Calculated properties

VNbO₄ (No. 14); DFT (PBEsol); unit-cell parameter a 5.527 angstrom; unit-cell edge length b 4.702 angstrom; lattice parameter c 5.538 angstrom; mass per unit volume 5.330 g/cm^3; average nearest-neighbor distance 1.974 angstrom; β (conventional cell) 115.9 degrees
Li2PbGeS4 (I-42m); PET-OMat-S (machine-learned potential); mean atomic volume 21 Å³/atom
HfSnS₄ (No. 164), neutral point defect S_Sn, 24-atom cell, from the pure elements; DFT (PBE) (remark: doubtful: it includes the strain energy of another functional's geometry); defect formation energy 2.5 eV
ordered Zr₀.₅Ti₀.₅N (No. 123), (110) face, 8.9 Å film; r2SCAN meta-GGA; vacuum work function 2.2 eV
Zn2SSe (Pmc21), (010) surface, 20.5 Å film; DFT (PBE); γ_surf 0.3 J/m^2
VFe₃N (No. 123); DFT (PBEsol) (remark: doubtful); unit-cell parameter a 3.667 angstrom; lattice parameter c 3.830 angstrom; mass per unit volume 7.498 g/cm^3; average nearest-neighbor distance 2.001 angstrom; average distance d_avg from Fe to the 2 nearest atoms 2.086 angstrom
ordered Sn₀.₇₅Ge₀.₂₅SSe (No. 156), nanosheet, 1 layer; PBE+D3(BJ); effective mass of electrons 0.38 m_0
InAlO₃ (No. 155); MACE-MPA-0 (machine-learned potential); mean atomic volume 11 Å³/atom
ordered Mg₀.₂₅Cd₀.₂₅Zn₀.₅O (No. 156), (11-20) face, 5.0 Å film; DFT (PBEsol); γ_surf 1.0 J/m^2
CoNiGe₂ (No. 31), (010) face, 10.7 Å film; DFT-LDA; vacuum work function 4.7 eV
In6P5As (C222), neutral P vacancy (site 3 of 3), 24-atom cell; r2SCAN meta-GGA; mean outward NN displacement Δr around the defect -0.146 angstrom; greatest distance moved by any host atom 0.481 angstrom
costibite (CoSbS), point defect Fe_Co, 1 in 8; DFT (PBEsol) (remark: doubtful); substitution energy E_sub 0.2 eV
BiSbSTe₂ (No. 1); HSE06@PBE; computed widest DOS gap near the Fermi level EF 0.608 eV; computed energy gap between occupied and unoccupied states 0.608 eV
CoNiGeSi (No. 4), (001) face, 9.0 Å film; DFT (PBEsol); density of states within about 0.2 eV of the Fermi energy 0.651 states/eV per atom
α-Ta₂C (No. 164); DFT (PBEsol); mean atomic volume 14 Å³/atom [experiment: volume 13.77 Å³/atom (293 K, diffraction)]
hexagonal-diamond Ge (No. 194), neutral point defect V_Ge, under +1.2% of biaxial strain in the (0001) plane, 36-atom cell, from the pure elements; Tersoff (force field); defect formation energy 3.5 eV [experiment: Ge (Fd-3m): vacancy formation energy 192.9 kJ/mol]
Ag, (111) face, 4.8 Å film; SCAN (remark: doubtful: it includes the strain energy of another functional's geometry); γ_surf 1.0 J/m^2 [experiment: Ag (Fm-3m): mean surface energy 1.14 J/m² (crystal-vapor)]
Bi2Te3 (R-3m), sheet, 1 layer; DFT (PBE); computed Eg (direct) 1.286 eV [experiment: bulk Bi2Te3 (R-3m): smallest direct gap 0.18 eV]
wurtzite MgTe, (10-10) face, 8.0 Å film; r2SCAN+D3(BJ); ionization energy 6.1 eV
HfSiC₂ (No. 160), (11-20) face, 6.6 Å film; DFT (PBEsol); ionization energy 3.9 eV
B₂NAs (No. 12), point defect C_N, 25% C; DFT (PBE); density of states within about 0.4 eV of the Fermi energy 0.161 states/eV per atom
α-SnO, nanosheet, 2 layers; r2SCAN+D3(BJ); average nearest-neighbor distance 2.222 angstrom; geometric thickness (center to center of the outermost atoms) 7.198 angstrom; mean spacing of neighbouring layers 4.861 angstrom
lautite (CuAsS) (Pnma), (010) surface, 3.8 Å film; MACE-MPA-0 (machine-learned potential); γ_surf 0.3 J/m^2
rutile GeO₂, (100) face, 11.1 Å film; r2SCAN meta-GGA; average nearest-neighbor distance 1.855 angstrom; z_max − z_min of the slab's atomic positions 10.78 angstrom; shortest interatomic distance 1.815 angstrom
Pd2SiGe (P21); r2SCAN meta-GGA (remark: doubtful: the average over energy may be far from the value at the Fermi level itself, and can even change the other way); density of states within about 0.4 eV of the Fermi energy 0.315 states/eV per atom
ordered Sn₀.₅Si₀.₅O₂ (No. 65), point defect Bi_Sn, 1 in 4; PBE+D3(BJ) (remark: doubtful: it includes the strain energy of another functional's geometry); substitution energy E_sub 3.5 eV
Ba2Pd4BiAs3 (I4mm); SevenNet-0 (machine-learned potential); ΔEf -0.7 eV atom⁻¹
CuInSnO₄ (No. 74); DFT-LDA; density of states within about 0.4 eV of the Fermi energy 0.226 states/eV per atom; largest local spin magnetic moment μ_spin 0.002 μB
CdI2-type FeI₂, neutral point defect V_I, 24-atom cell, I-rich; optB88-vdW (remark: doubtful: it includes the strain energy of another functional's geometry); defect formation energy 1.9 eV
ordered Hf₀.₅Zr₀.₅N (No. 164), neutral point defect V_Hf, 32-atom cell, from the pure elements; PET-OMat-S (machine-learned potential); defect formation energy 3.9 eV
MgSiO₃ (No. 72); DFT (PBEsol); mean atomic volume 14 Å³/atom [experiment: MgSiO3 (Pbca): volume 10.40 Å³/atom (diffraction)]
ordered Hf₀.₂₅Zr₀.₂₅Ti₀.₅O₂ (No. 6), neutral point defect V_O (site 5 of 8), 24-atom cell, from the pure elements; MACE-MPA-0 (machine-learned potential) (remark: doubtful); defect formation energy 5.0 eV